DFT results

intermetallic Hf2MoPb (space group P4/mmm, no. 123) by r²SCAN → a-axis lattice constant 3.532 Å, c lattice constant 6.514 Å, ρ 13.49 g/cm^3, average nearest-neighbour interatomic distance 2.944 Å, average distance from Mo to its 8 nearest neighbors 2.903 Å
ZnGeO3 (space group Pnma, no. 62), point defect Ga_Zn, 1 of 8 replaced by r²SCAN → a-axis lattice constant 5.088 Å, b 7.387 Å, c lattice constant 5.012 Å, mean dopant–neighbour distance over the 4 closest atoms 1.969 Å, change in average atomic volume 1.693 %
plutonium ruthenium boride (PuRuB4) (space group Cmmm, no. 65), point defect Hf_Pu, 1 of 4 replaced by GGA-PBEsol (remark: not the ground state) → a-axis lattice constant 7.279 Å, b 9.319 Å, c lattice constant 3.443 Å, mean dopant–neighbour distance over the 18 closest atoms 2.741 Å, change in average atomic volume -1.858 %
W2MoS5Te (space group P3m1, no. 156), point defect P_S (site 2 of 5), 1 of 20 replaced by r2SCAN+D3(BJ) → a-axis lattice constant 3.238 Å, c lattice constant 18.73 Å, mean dopant–neighbour distance over the 3 closest atoms 2.427 Å, change in average atomic volume -0.887 %
HgP2 (space group P63/mmc) by GGA-PBEsol → a-axis lattice constant 3.231 Å, c lattice constant 14.30 Å, ρ 6.741 g/cm^3, average nearest-neighbour interatomic distance 2.573 Å, closest atom–atom distance 2.244 Å
MnBiS2Br (space group C2/m, no. 12) by r²SCAN (remark: not the ground state) → a-axis lattice constant 12.73 Å, b 3.936 Å, c lattice constant 9.528 Å; vs lab value: a = 12.767, b = 3.947, c = 9.574 Å (on the paper's own axes)
intermetallic TaRh (space group Pmma, no. 51) by r²SCAN → a-axis lattice constant 13.69 Å, b 2.854 Å, c lattice constant 4.804 Å
ScNiAl2 (space group Cmcm) by r²SCAN → a-axis lattice constant 3.988 Å, b 9.504 Å, c lattice constant 6.656 Å, ρ 4.150 g/cm^3, average nearest-neighbour interatomic distance 2.468 Å, closest atom–atom distance 2.415 Å
barium molybdenum telluride (BaMo3Te3) (space group P6_3/m, no. 176) by r²SCAN → a-axis lattice constant 9.658 Å, c lattice constant 4.599 Å, ρ 7.224 g/cm^3, average nearest-neighbour interatomic distance 2.865 Å, closest atom–atom distance 2.636 Å; vs lab value: a = 9.41, c = 4.57 Å
magnesium iron phosphide (MgFe6P4) (space group P-6m2, no. 187), point defect Zn_Fe (11-fold site), x_Zn = 8.33% by r²SCAN (remark: doubtful) → a-axis lattice constant 6.723 Å, c lattice constant 3.380 Å, mean dopant–neighbour distance over the 11 closest atoms 2.575 Å, change in average atomic volume 8.723 %
intermetallic IrZnGa4 (space group I4/mcm, no. 140) by r²SCAN → a-axis lattice constant 6.321 Å, c lattice constant 9.865 Å
BaCa2Mg, (110) film, about 12 Å thick (on the ordered crystal's own axes) by GGA-PBEsol → a-axis lattice constant 5.805 Å, b 9.478 Å, average nearest-neighbour interatomic distance 3.465 Å, out-of-plane distance between the outermost atoms 9.167 Å
Cd12Hg4PS15 (space group Imm2, no. 44) by r²SCAN → a-axis lattice constant 8.263 Å, b 8.290 Å, c lattice constant 23.86 Å
calcium thallium iodide (CaTlI3), point defect Hg_Tl in a sheet, 1 of 6 replaced by HSE → a-axis lattice constant 4.585 Å, b 12.88 Å, out-of-plane distance between the outermost atoms 4.442 Å, mean dopant–neighbour distance over the 5 closest atoms 3.383 Å, areal strain based on area per atom -0.396 %
In3Ga3P4Sb2 (space group P1, no. 1) by r²SCAN → a-axis lattice constant 4.161 Å, b 8.448 Å, c lattice constant 9.381 Å
Ru2Ni5Ge2Si2 (space group P3m1, no. 156), point defect Al_Ni (next to 1 Ge, 3 Ni, 6 Ru and 4 Si), 1 of 15 replaced by r²SCAN → a-axis lattice constant 3.952 Å, c lattice constant 10.18 Å, mean dopant–neighbour distance over the 14 closest atoms 2.671 Å, change in average atomic volume 1.197 %
niobium manganese arsenide (NbMnAs) (space group P-62m, no. 189) by GGA-PBEsol (remark: not the ground state) → a-axis lattice constant 6.437 Å, c lattice constant 3.524 Å, ρ 8.776 g/cm^3, average nearest-neighbour interatomic distance 2.485 Å, closest atom–atom distance 2.398 Å
TiRh3In2 (space group P4/mmm), Nb substituting for Ti, 1 in 4 by r²SCAN → a-axis lattice constant 3.106 Å, c lattice constant 10.07 Å, mean dopant–neighbour distance over the 8 closest atoms 2.652 Å, change in average atomic volume 1.091 %
wolframite-type GaTaO4 (space group P2/c), Cr substituting for Ta, 1 in 8 by HSE → a-axis lattice constant 4.578 Å, b 5.558 Å, c lattice constant 4.947 Å, mean dopant–neighbour distance over the 6 closest atoms 1.891 Å, change in average atomic volume -0.983 %
cesium platinum phosphide (Cs2PtP2) (space group C2/c, no. 15), point defect As_P, 1 of 12 replaced by GGA-PBEsol → a-axis lattice constant 6.721 Å, b 14.83 Å, c lattice constant 6.220 Å, mean dopant–neighbour distance over the 3 closest atoms 2.469 Å, change in average atomic volume 0.679 %
SrCuInSe3 (space group P21/m) by r²SCAN → a-axis lattice constant 8.466 Å, b 4.081 Å, c lattice constant 8.819 Å
Ta7W5 (space group Cmmm), Mo substituting for W (next to 7 Ta and 7 W), 1 in 10 by r²SCAN → a-axis lattice constant 6.479 Å, b 19.55 Å, c lattice constant 3.222 Å, mean dopant–neighbour distance over the 14 closest atoms 2.977 Å, change in average atomic volume -0.058 %
lithium copper indium sulfide (LiCuIn2S4) (space group I-4, no. 82) by r²SCAN → a-axis lattice constant 5.589 Å, c lattice constant 11.23 Å
intermetallic TaWMo, (100) thin film, with a thickness of about 13 Å by GGA-PBEsol → a-axis lattice constant 3.176 Å, b 9.582 Å, average nearest-neighbour interatomic distance 2.668 Å, out-of-plane distance between the outermost atoms 11.19 Å
titanium nickel silicide (TiNi9Si2) (space group P4/mmm, no. 123) by r²SCAN → a-axis lattice constant 3.512 Å, c lattice constant 10.43 Å
titanium palladium silicide (TiPdSi) (space group P-62m, no. 189), point defect Mn_Ti, 1 of 9 replaced by r²SCAN → a-axis lattice constant 6.419 Å, c lattice constant 3.727 Å, mean dopant–neighbour distance over the 11 closest atoms 2.803 Å, change in average atomic volume -0.073 %
Zr5P2S4 (space group R-3m, no. 166), point defect C_P, 1 of 6 replaced by r2SCAN+D3(BJ) → a-axis lattice constant 3.592 Å, c lattice constant 55.75 Å, mean dopant–neighbour distance over the 6 closest atoms 2.365 Å, change in average atomic volume -1.620 %
intermetallic SrMg2Bi2 (space group P-1, no. 2), point defect Y_Sr, 1 of 5 replaced by r²SCAN → a-axis lattice constant 4.671 Å, b 4.675 Å, c lattice constant 7.497 Å, mean dopant–neighbour distance over the 6 closest atoms 3.420 Å, change in average atomic volume -2.131 %
lanthanum platinum palladium boride (La2Pt2Pd4B) (space group I4/mmm, no. 139), point defect Ni_Pt, 1 of 8 replaced by r²SCAN → a-axis lattice constant 6.061 Å, c lattice constant 8.534 Å, mean distance between the dopant and the closest atom 1.988 Å, change in average atomic volume -0.683 %
tantalum arsenide (TaAs) (space group I4_1md, no. 109), point defect Cd_Ta, x_Cd = 5.56% by r²SCAN → a-axis lattice constant 3.459 Å, c lattice constant 11.75 Å, mean dopant–neighbour distance over the 6 closest atoms 2.713 Å, change in average atomic volume 1.287 %
HPN2 (space group P2_12_12_1, no. 19) by GGA-PBEsol → a-axis lattice constant 4.661 Å, b 4.703 Å, c lattice constant 7.033 Å, ρ 2.585 g/cm^3, average nearest-neighbour interatomic distance 1.320 Å, closest atom–atom distance 1.039 Å; vs lab value: a = 4.655, b = 4.659, c = 7.056 Å (synchrotron and neutron powder diffraction, on the paper's own axes)
ordered InAs0.75Sb0.25 (space group P1, no. 1), point defect Sn_Sb, 1 of 4 replaced by r²SCAN → a-axis lattice constant 6.227 Å, b 7.579 Å, c lattice constant 11.66 Å, mean dopant–neighbour distance over the 4 closest atoms 2.775 Å, change in average atomic volume -0.229 %